Simulation summary

Q: What does r2SCAN meta-GGA give for monoclinic K$_{2}$C$_{4}$N$_{4}$IBr in C2/m?
A: The mean electron mass is 1.42 electron masses.

Q: What does PET-OMat-S (machine-learned potential) give for tetragonal Rh$_{2}$ZnIn in P4/mmm (+2% biaxial strain in the (110) plane)?
A: The energy relative to the unstrained cell is 9.807 meV/atom and the mean in-plane stress, positive in tension is 4.876 GPa.

Q: What does GGA-PBEsol give for rhombohedral CoNi$_{2}$Ag in R$\bar{3}$m?
A: The energy of formation is 0.2 eV per atom.

Q: What does r2SCAN meta-GGA give for HfSe in P63/mmc?
A: The resistivity times mean free path, ρλ (in the basal plane) is 24.33 10⁻¹⁶ Ω m², the resistivity times mean free path, ρλ (along c) is 26.83 10⁻¹⁶ Ω m² and the energy relative to the P-6m2 structure is 133.8 meV/atom.

Q: What does PET-OMAD-S (machine-learned potential) give for tetragonal Na$_{2}$HgSiS$_{4}$ in I$\bar{4}$2m (-4.5% uniaxial strain along [110])?
A: The lowest optical phonon at the zone centre (negative if imaginary) is 30.80 cm⁻¹.

Q: What does PET-OMat-S (machine-learned potential) give for β-Ga2O3 in C2/m (-2.4% biaxial strain in the (100) plane)?
A: The volume is 11 Å³ per atom.
Experimentally, unstrained Ga2O3 (C2/m) has a volume of 10.44 Å³/atom (273 K, diffraction).

Task: estimate the DD-r²SCANH result for monoclinic Fr$_{2}$Na$_{3}$Br$_{4}$Cl in C2/m.
Answer: calculated band gap 6.9 eV

Task: estimate the RS-DDH result for tetragonal AlSb in P4$_{2}$/mnm.
Answer: calculated band gap 1.2 eV
In experiments on AlSb (F-43m), the band gap is 1.63 eV (300 K).

Q: What does HSE06 hybrid DFT give for hexagonal ScCuSi in P6$_{3}$/mmc (-1.6% biaxial strain in the (0001) plane) (remark: without LO-TO splitting)?
A: The top optical phonon is 375 cm⁻¹.

Task: estimate the SevenNet-l3i5 (machine-learned potential) result for tetragonal LiYS$_{2}$ in I4$_{1}$/amd.
Answer: volume 21 Å³ per atom

Task: estimate the r²SCAN0 result for monoclinic Ca$_{3}$Ga$_{2}$Sb$_{4}$ in C2/c (remark: doubtful).
Answer: calculated band gap 1.1 eV

Q: What does r2SCAN meta-GGA give for CrB-type ScGa (remark: doubtful: two programs disagree under PBEsol)?
A: The density of states within about 0.2 eV of the Fermi level is 0.770 states/eV per atom, the Drude plasma energy (mean over directions) is 3.621 eV and the resistivity times mean free path, ρλ (mean over directions) is 13.82 10⁻¹⁶ Ω m².

Q: What does HSE06 hybrid DFT give for trigonal GaB$_{2}$NP$_{2}$ in P3m1?
A: The calculated band gap is 2.0 eV.

Task: estimate the r2SCAN meta-GGA result for cubic MgCu$_{2}$Zn in Fm$\bar{3}$m.
Answer: density of states within about 0.2 eV of the Fermi level 0.252 states/eV per atom and mean Fermi velocity 12.74 10⁵ m/s

Q: What does GGA-PBEsol give for rhombohedral CaCdO$_{2}$ in R$\bar{3}$m?
A: The volume is 13 Å³ per atom.

Task: estimate the PET-OMat-S (machine-learned potential) result for hexagonal CuSc$_{4}$C$_{2}$S in P$\bar{6}$m2.
Answer: elastic constant C44 36.07 GPa, Poisson's ratio (Hill average) 0.284, longitudinal speed of sound in a polycrystal 6.403 km/s, transverse speed of sound in a polycrystal 3.514 km/s and elastic Debye temperature 465.6 K

Task: estimate the GGA-PBEsol result for monoclinic MoGeSi in C2/m.
Answer: density of states within about 0.2 eV of the Fermi level 0.131 states/eV per atom, shear modulus (Hill average) 169.1 GPa, Young's modulus (Hill average) 395.6 GPa, Drude plasma energy (mean over directions) 2.339 eV, resistivity times mean free path, ρλ (mean over directions) 51.90 10⁻¹⁶ Ω m² and Poisson's ratio (Hill average) 0.170

Task: estimate the PBE0-1/3 result for HfSSe in P3m1 (-2.4% biaxial strain in the (0001) plane).
Answer: calculated band gap 1.7 eV

Task: estimate the HSE06 hybrid DFT result for Ta2ZnGa3 in R-3m (remark: doubtful: it includes the strain energy of another functional's geometry).
Answer: energy of formation -0.2 eV per atom

Q: What does GGA-PBEsol give for monoclinic Ca$_{2}$Cd$_{3}$Se$_{4}$Te in Cm (+1.5% uniaxial strain along [100]) (remark: without LO-TO splitting)?
A: The top optical phonon is 204 cm⁻¹.

Task: estimate the HSE12s result for CaF2-type NiSi$_{2}$.
Answer: lowest optical phonon at the zone centre (negative if imaginary) 312.3 cm⁻¹

Q: What does MACE-MPA-0+D3(BJ) (machine-learned potential) give for orthorhombic VIn$_{3}$O$_{4}$Cl$_{4}$ in Fmm2?
A: The lowest optical phonon at the zone centre (negative if imaginary) is 67.83 cm⁻¹.

Task: estimate the DFT-LDA result for Sn4Si3GeSe12 in P1.
Answer: hole mass (harmonic mean over directions) 0.706 m_e

Q: What does rMS-RPBEl give for tetragonal Mo$_{2}$IrNi in P4/mmm?
A: The energy of formation is -0.2 eV per atom.

Task: estimate the PET-OMat-S (machine-learned potential) result for La2CuNiSb2 in P-6m2.
Answer: energy of formation -0.8 eV per atom

Q: What does HSE06 hybrid DFT give for cubic Mg$_{2}$CdNd in Fm$\bar{3}$m (remark: doubtful: the run may have ended in a false, metastable or unconverged electronic or spin state)?
A: The net moment is 1.0 μB per atom.

Q: What does r2SCAN meta-GGA give for monoclinic WPt$_{2}$Ni$_{2}$ in C2/m?
A: The calculated band gap is 0.0 eV.

Task: estimate the PET-MAD-S 1.6+D3(BJ) (machine-learned potential) result for KGaSi in P63/mmc (remark: without LO-TO splitting).
Answer: top optical phonon 375 cm⁻¹

Task: estimate the MACE-MPA-0 (machine-learned potential) result for tetragonal CaCo$_{2}$Si$_{2}$ in I4/mmm (+2% uniaxial strain along [110]).
Answer: energy relative to the unstrained cell 2.939 meV/atom and uniaxial stress, positive in tension 3.031 GPa

Q: What does GGA-PBEsol give for PdAl2 in I4/mmm?
A: The volume is 15 Å³ per atom.

Task: estimate the r2SCAN meta-GGA result for rhombohedral InGa$_{3}$AlP$_{5}$ in R3m.
Answer: hole mass (harmonic mean over directions) 0.316 m_e

Task: estimate the HSE06 hybrid DFT result for A15 Mo$_{3}$Si.
Answer: lowest optical phonon at the zone centre (negative if imaginary) 148.3 cm⁻¹